PET-OMAD-S (machine-learned potential) run on AgPd6AuSn4 (space group C2/m), -1% equibiaxial strain in (001) finished: V/N = 16.8 Å^3/atom
DFT (LDA) run on IrO2 (space group P42/mnm) finished: V/N = 10.2 Å^3/atom [experimental value: volume 10.68 Å³/atom (diffraction)]
DFT-PBEsol run on Co5CuSn2 (space group Pmm2) finished: density of electronic states g(E) within roughly 0.2 eV on either side of the Fermi level = 1.462 states/eV per atom, spin polarization near EF = -64.92 %, max. atomic spin moment ms = 1.177 μ_B
GW (G₀W₀@PBE) run on MoSeTe (space group P-6m2) finished: calculated smallest direct gap = 1.018 eV
DFT-HSE06 run on LaYO3 (space group P3m1), on the lattice of LaScO3 finished: calculated Eg = 5.74 eV
DFT-PBEsol run on NiAg (space group R-3m), [0001] axis strained uniaxially by +1.5% finished: Fermi-surface average of vF = 3.082 10⁵ m/s, energy relative to the unstrained structure = 1.935 meV per atom, uniaxial stress (tension positive) = 3.171 GPa
DFT (LDA) run on zinc blende CdS finished: calculated smallest direct gap = 0.937 eV [experimental value: band gap 2.4 eV (sphalerite)]
DFT-PBEsol run on ordered PbZr0.5Ti0.5O3 (space group Pmm2), -0.5% equibiaxial strain in (100) finished: energy relative to the unstrained structure = 0.506 meV per atom, mean in-plane stress (negative in compression) = -1.006 GPa